Cu2HfP2 (P-3m1, No. 164), at a pressure of 4 GPa by DFT (PBEsol) -> calculated bandgap 0.00 eV
H2Ba2SOI2 (Cm), on the lattice of H2Pb2SOI2 by r²SCAN+rVV10 (remark: without LO-TO splitting) -> maximum zone-center phonon frequency (no LO-TO splitting) 3756 cm^-1
Mg2NH (R-3m) by DFT-LDA -> formation energy from the elements -0.73 eV/atom
ordered InP0.8Sb0.2 (Cm, No. 8), +3% strain along the [100] axis, no transverse cell relaxation by HSE06 hybrid DFT -> calculated min. direct gap 0.467 eV, elastic strain energy 8.769 meV per atom, uniaxial tensile stress (negative in compression) 3.357 GPa
CdBe4Te5 (I-4m2) by DFT (PBEsol) -> atomic volume 24.2 Å3/atom
ordered Sn0.4Ge0.2Si0.4 (R-3m, No. 166), +1.6% equibiaxial strain in (0001) by DFT (PBEsol) -> DOS within ~0.2 eV of EF 0.131 states/eV per atom, elastic strain energy 4.972 meV per atom, direction-averaged in-plane stress σip (positive for tension) 1.847 GPa
Ti3As4 (I-43d, No. 220) by PET-OMat-S (machine-learned potential) -> softest optical mode frequency at q = 0 (negative if unstable) 68.91 cm^-1
ordered Mg1.5Hg0.5MnSe3 (P3m1, No. 156) by MACE-MPA-0 (machine-learned potential) (remark: not the ground state) -> second-order elastic constant C44 13.00 GPa, isotropic Poisson ratio (VRH) 0.354, longitudinal wave speed cL in a polycrystal 3.839 km s⁻¹, transverse acoustic velocity vT in polycrystalline form 1.826 km s⁻¹, Debye temperature from elastic constants 202.5 K
RbCu3SSe (P3m1, No. 156) by WC -> formation energy from the elements -0.36 eV/atom
defect stannite ZnIn2Se4 by HSE06 hybrid DFT -> calculated bandgap 1.79 eV [measured: ZnIn2Se4 (I-42m): band gap = 1.82 eV (film, 293 K, optical absorption)]
LiTiCu4 (F-43m) by DFT (PBEsol) -> isotropic Poisson ratio (VRH) 0.305, longitudinal wave speed cL in a polycrystal 5.459 km s⁻¹, transverse acoustic velocity vT in polycrystalline form 2.890 km s⁻¹, Debye temperature from elastic constants 410.6 K
Sc2SbTe (P-6m2, No. 187) by DFT (PBEsol) (remark: without LO-TO splitting) -> maximum zone-center phonon frequency (no LO-TO splitting) 258 cm^-1